Computed values

Calculations on SrIn2As2 (space group P63/mmc) with revPBE+D3 yield a heat of formation of -0.57 eV atom⁻¹.
With PBE0, we obtain for Nb2K3AsSe11 (space group Cc, no. 9) a theoretical Eg of 2.70 eV.
Calculations on phase II CsNO3 with PET-OMATPES (a learned potential that was trained on r2SCAN), at its own relaxed structure and not DFT's yield a volume per atom of 17.5 Å3/atom. As measured, it has a volume of 18.00 Å³/atom (diffraction).
With optB86b-vdW, we obtain for CsSbS2 (space group P21/c, no. 14) a heat of formation of -0.82 eV atom⁻¹.
Calculations on TlCr5Se8 (space group C2/m) with revPBE+D3 (remark: D3 may have made this false) yield a volume per atom of 21.0 Å3/atom. As measured, TlCr5Se8 (C2/m) has a volume of 20.76 Å³/atom (diffraction).
With RPA, we obtain for GaAs (at the r2SCAN geometry) (remark: from grey As) a heat of formation of -0.44 eV atom⁻¹. Experimentally, it has a formation enthalpy of -71 kJ/mol (298 K).
Calculations on Ga3Co (space group P42/mnm, no. 136) with PBE+D3 yield a magnetization M of 0.00 μ_B/atom.
Calculations on ThOTe (space group P4/nmm, no. 129) with PBE0 (remark: it relaxed far from the starting structure) yield an a-axis length of 4.018 angstrom and a lattice parameter c of 9.042 angstrom. As measured, it has a = 4.118, c = 7.549 Å (PbFCl type).